Calculated properties

Task: estimate the PET-MAD-S 1.6 (machine-learned potential) result for TlCdRhF6 in No. 149 (remark: without LO-TO splitting).
Answer: highest-frequency Γ mode without LO–TO splitting 496 1/cm

Q: What does GGA-PBEsol give for Cd2Zn2SSe3 in P3m1 (remark: without LO-TO splitting)?
A: The highest-frequency Γ mode without LO–TO splitting is 310 1/cm.

Task: estimate the r²SCAN result for cuprite (Cu2O) (+0.75% uniaxial strain along [111]) (remark: without LO-TO splitting).
Answer: highest-frequency Γ mode without LO–TO splitting 648 1/cm
Experiment gives unstrained Cu2O (cuprite, Pn-3m) a highest zone-centre phonon of 605 cm⁻¹ (single crystal, infrared reflectance with Kramers-Kronig transformation).

Q: What does HSE give for LaCu3B in No. 221 (remark: without LO-TO splitting)?
A: The highest-frequency Γ mode without LO–TO splitting is 447 1/cm.

Task: estimate the CHGNet 0.3.0 (machine-learned potential) result for CsCl-type MnRh (+0.8% biaxial strain in the (110) plane) (remark: without LO-TO splitting).
Answer: highest-frequency Γ mode without LO–TO splitting 104 1/cm

Task: estimate the PET-OMat-S (machine-learned potential) result for Sc3AgIn2 in No. 123 (remark: without LO-TO splitting).
Answer: highest-frequency Γ mode without LO–TO splitting 198 1/cm

Q: What does GGA-PBEsol give for In4NAs2P in No. 160 (remark: without LO-TO splitting)?
A: The highest-frequency Γ mode without LO–TO splitting is 484 1/cm.

Task: estimate the EAM (force field) result for alpha-Ti (-2.4% biaxial strain in the (10-10) plane) (remark: without LO-TO splitting).
Answer: highest-frequency Γ mode without LO–TO splitting 340 1/cm

Q: What does r²SCAN give for Li2CaPbBr6 in No. 146 (remark: without LO-TO splitting)?
A: The highest-frequency Γ mode without LO–TO splitting is 236 1/cm.

Task: estimate the MACE-MPA-0 (machine-learned potential) result for MgHg2Te3 in Cmc21 (remark: without LO-TO splitting).
Answer: highest-frequency Γ mode without LO–TO splitting 225 1/cm

Q: What does r²SCAN give for Sr2AlAsO6 in No. 225 (+1% uniaxial strain along [111]) (remark: without LO-TO splitting)?
A: The highest-frequency Γ mode without LO–TO splitting is 791 1/cm.

Task: estimate the r²SCAN result for CaPtFeSi2 in I-4m2 (remark: without LO-TO splitting).
Answer: highest-frequency Γ mode without LO–TO splitting 411 1/cm